Simulation summary

Compound; Space group; System; Method; Computed bandgap [eV]; experiment
Ga2CS; P-4m2, No. 115; constrained to the Al2CS lattice; HSE06; 1.05; -
Se2Br; C2/m, No. 12; constrained to the Se2Cl lattice; GW (G0W0 from r2SCAN); 1.13; -
Co4AsP3O4; Cm, No. 8; -; evGW0@r2SCAN; 1.49; -
Pb2HFBr2; P-4m2, No. 115; -; LDA; 2.14; -
HfPd; P4/nmm, No. 129; -3% (110) biaxial strain; PBEsol; 0.00; -
Fe2ZnSi; P4/mmm; +4.5% uniaxial strain along [001]; LDA (VWN); 0.00; -
Ti2VTe4; P-1, No. 2; +2.4% (001) biaxial strain; r2SCAN; 0.00; -
C13H11Br2N2Sb; Cm, No. 8; +2% (001) biaxial strain, out-of-plane dimension fixed; HSE06; 2.99; -
SiF4; C2/c, No. 15; constrained to the GeF4 lattice; HSE06+D3; 10.25; -
Mn2RuSn; F-43m, No. 216; ↑↓↑↓ spin order; WC; 0.00; -
In2Al3PAs4; Imm2; -; HSE06; 1.87; -
Ag2GeS3; Cmc21, No. 36; ε_[010] = -2.4%, uniaxial; LC-ωPBE; 6.90; Ag2GeS3 (Cmc21): optical gap = 2.04 eV (extrapolated as for an indirect gap, at an unstated temperature, by diffuse reflectance, on a polycrystalline sample)
BaPb2Te3; P-3m1, No. 164; -; B1WC; 1.81; -
MoTlO4; Cmmm, No. 65; -; WC; 0.00; -
HfZrSnS6; R-3, No. 148; constrained to the HfTiSnS6 lattice; PBE0; 2.07; -
La3Ni2S6; I4/mmm; +1.2% biaxial strain in the (001) plane; rMS-RPBEl; 0.00; -
Bi4Te4SeS; P2/m; -2.25% uniaxial strain along [010]; rev-vdW-DF2; 0.21; -
Hf2MnPt9; P4/mmm, No. 123; opposite spins on successive (110) layers; HSE06; 0.00; -
HfZr2Pt4Bi4; Aem2, No. 39; -; HSE06; 0.77; -
W2Mo2CrC5; Pm, No. 6; Amm2 configuration, 25% heteroatomic pairs; mBEEF; 0.00; -
Fe3Sn; P63/mmc, No. 194; +1% (10-10) biaxial strain; BLYP; 0.00; -
Ni2Ag2In5Bi; P3m1, No. 156; -3% (0001) biaxial strain; PBEsol; 0.00; -
In3GaTeSe2S; Cm; Cm order with 50% unlike pairs; HSE06+D3; 1.33; -
Mg2LaTaO6; R-3, No. 148; under an applied pressure of 10 GPa; rMS-RPBEl; 4.62; -
NbMoWReSe8; Pmm2, No. 25; +1.5% (010) biaxial strain; GFN1-xTB (tight binding); 0.00; -
HfZrN2; P-6m2, No. 187; -; GW (G0W0 from PBE); 0.00; -
orthorhombic PbO; -; +2% axial strain along [010] at fixed cross-section; AK13; 3.06; unstrained PbO (orthorhombic beta, Pbcm): band gap = 2.5 eV
BaCaSn2O6; P4/mmm, No. 123; -; PBEsol; 1.30; -
LaHAt2; R3m, No. 160; constrained to the LaFAt2 lattice; DSH; 4.19; -
SnGe2C4Si; Ama2; -; HSE06; 2.07; -
IrGe; P63/mmc, No. 194; -; WC; 0.00; IrGe (phase not stated): band gap = 0 eV (a metal, no gap)
Sr4PBiS; I4mm, No. 107; -; HSEsol; 0.97; -